First-principles data

InAlO3 [R-3] by HSE06@PBE -> calculated VBM–CBM gap 4.27 eV
LaBiAl2O6 [Imm2] by HSE06 -> calculated VBM–CBM gap 4.13 eV
niobium carbide (NbC) [Fm-3m], in the VC lattice by WC -> calculated VBM–CBM gap 0.00 eV; vs lab value: unstrained NbC (NaCl type, Fm-3m): band gap 0 eV (a metal, no gap)
Al2SeS [P-6m2], in the Ga2SeS lattice by LDA -> calculated VBM–CBM gap 0.89 eV
SrPbCrNbO6 [F-43m] by r2SCANh -> calculated VBM–CBM gap 2.85 eV
MnFe3Pt2Pd2 [Pmmm] by PBE -> calculated VBM–CBM gap 0.00 eV
GeSi2 [P3m1] by PW91 -> calculated VBM–CBM gap 0.40 eV
LiCuB2C2 [P-3m1] by r2SCAN -> calculated VBM–CBM gap 0.99 eV
Pb2SnTiO6 [Fm-3m], (001) in-plane biaxial strain of -0.75% by r2SCAN0 -> calculated VBM–CBM gap 5.28 eV
LaFe3Si2 [P6/mmm], (0001) in-plane biaxial strain of -2.4% by rSCAN -> calculated VBM–CBM gap 0.00 eV
KBiO2 [R-3m], under 10 GPa by PBEsol -> calculated VBM–CBM gap 0.89 eV
Hg3Zn3S5Se [P3m1], +2% equibiaxial strain in (0001), other strain components zero by PBEsol -> calculated VBM–CBM gap 0.00 eV
Ti3HfCN3 [R3m] by revPBE -> calculated VBM–CBM gap 0.00 eV
Zr3SiO8 [Pmmm], in the Zr3TiO8 lattice by r2SCAN -> calculated VBM–CBM gap 1.93 eV
MoLi7 [Fm-3m] by PBE -> calculated VBM–CBM gap 0.00 eV
WMo2N3 [P-3m1] by PW91 -> calculated VBM–CBM gap 0.00 eV
RbInH4 [I-4m2] by HSE06@PBE -> calculated VBM–CBM gap 4.40 eV
wurtzite MgTe [P63mc], started as Cmc21 by GW (G0W0@PBE) -> calculated VBM–CBM gap 3.53 eV; vs lab value: band gap 3.49 eV (β, wurtzite, direct)
V2S3Se, isolated sheet, +4% equibiaxial in-plane strain by HSEsol (remark: doubtful: the run may have ended in a false, metastable or unconverged electronic or spin state) -> calculated VBM–CBM gap 0.69 eV
bismuth tungstate (Bi2WO6) [Cmce] by HSE06@PBE -> calculated VBM–CBM gap 1.99 eV
Ga5P2As3 [R3m], uniaxial strain ε = +2.25% along [11-20] by PBEsol -> calculated VBM–CBM gap 0.66 eV; vs lab value: unstrained GaAs0.6P0.4 (alloy, F-43m): band gap 1.91 eV (300 K)
magnesium titanate (MgTiO3) [P4mm], under 10 GPa by GW (G0W0@PBE) -> calculated VBM–CBM gap 4.09 eV; vs lab value: MgTiO3 (R-3) at ambient pressure: band gap 3.7 eV (298 K)
MgZnO2 [P3m1], (0001) in-plane biaxial strain of +3% by GW (G0W0@PBE) -> calculated VBM–CBM gap 3.49 eV; vs lab value: Mg0.5Zn0.5O (alloy): band gap 4.5 eV (film)
Si4C3Ge [Pmm2], under 8 GPa by LDA -> calculated VBM–CBM gap 0.00 eV
Ga2TeSe [R3m] by HSEsol (remark: doubtful: the step to a band edge, which was taken from another method's bands, may not hold here) -> calculated VBM–CBM gap 0.74 eV; vs lab value: GaTe0.5Se0.5 (alloy, monoclinic, C2/m): band gap 1.8 eV (nanostructure, photoluminescence)
GeSiO4 [I-4], (110) in-plane biaxial strain of -2.4% by PBE0@PBE -> calculated VBM–CBM gap 7.58 eV
NaAuF4 [I4/mcm] by HSE06@PBE -> calculated VBM–CBM gap 4.12 eV
AlSi2Se6 [C222] by SCAN -> calculated VBM–CBM gap 0.00 eV
HfZrO4 [Pmmn] by HSE06 -> calculated VBM–CBM gap 5.83 eV
PbB2GeO6 [R-3] by HSE06@PBE -> calculated VBM–CBM gap 5.13 eV
IrV3O8 [C2/m] by PBEsol -> calculated VBM–CBM gap 0.00 eV
AlB7N8 [Amm2] by SCAN -> calculated VBM–CBM gap 3.47 eV